In1 Ni1 (No. 221)
functional: a learned potential, at 300 K with vibrations, on a structure that the potential relaxed and DFT didn't
volume at 300 K with vibrations by a learned potential: 15.21 Å³ per atom

B6 Ce1 Cr2 (No. 71)
functional: a learned potential, at 300 K with vibrations, on a structure that the potential relaxed and DFT didn't
volume at 300 K with vibrations by a learned potential: 9.32 Å³ per atom
expt.: volume = 9.40 Å³/atom (diffraction)

Ni2 P2 Tb1 (No. 139)
functional: a learned potential, at 300 K with vibrations, on a structure that the potential relaxed and DFT didn't
volume at 300 K with vibrations by a learned potential: 14.06 Å³ per atom
expt.: volume = 14.01 Å³/atom (diffraction)

Er1 Ga3 (No. 221)
functional: a learned potential, at 300 K with vibrations, on a structure that the potential relaxed and DFT didn't
volume at 300 K with vibrations by a learned potential: 18.94 Å³ per atom
expt.: volume = 18.67 Å³/atom (diffraction)

B4 Co4 Lu1 (No. 86)
functional: a learned potential, at 300 K with vibrations, on a structure that the potential relaxed and DFT didn't
volume at 300 K with vibrations by a learned potential: 10.04 Å³ per atom

CdSe (F-43m)
functional: a learned potential, at 300 K with vibrations, on a structure that the potential relaxed and DFT didn't
volume at 300 K with vibrations by a learned potential: 27.96 Å³ per atom
expt.: CdSe (P63mc): volume = 28.05 Å³/atom (diffraction)

Sn3 Y4 (No. 220)
functional: a learned potential, at 300 K with vibrations, on a structure that the potential relaxed and DFT didn't
volume at 300 K with vibrations by a learned potential: 28.15 Å³ per atom

Ge2 In1 Yb2 (No. 127)
functional: a learned potential, at 300 K with vibrations, on a structure that the potential relaxed and DFT didn't
volume at 300 K with vibrations by a learned potential: 22.53 Å³ per atom
expt.: volume = 22.30 Å³/atom (120 K, diffraction)

Dy1 In1 Pd2 (No. 225)
functional: a learned potential, at 300 K with vibrations, on a structure that the potential relaxed and DFT didn't
volume at 300 K with vibrations by a learned potential: 19.04 Å³ per atom
expt.: volume = 18.97 Å³/atom (diffraction)

As4 Co3 Ir1 (No. 6)
functional: a learned potential, at 300 K with vibrations, on a structure that the potential relaxed and DFT didn't
volume at 300 K with vibrations by a learned potential: 14.02 Å³ per atom

Mg1 Sb1 Tc1 (No. 129)
functional: a learned potential, at 300 K with vibrations, on a structure that the potential relaxed and DFT didn't
volume at 300 K with vibrations by a learned potential: 20.01 Å³ per atom

Si2 Zr3 (No. 127)
functional: a learned potential, at 300 K with vibrations, on a structure that the potential relaxed and DFT didn't
volume at 300 K with vibrations by a learned potential: 18.55 Å³ per atom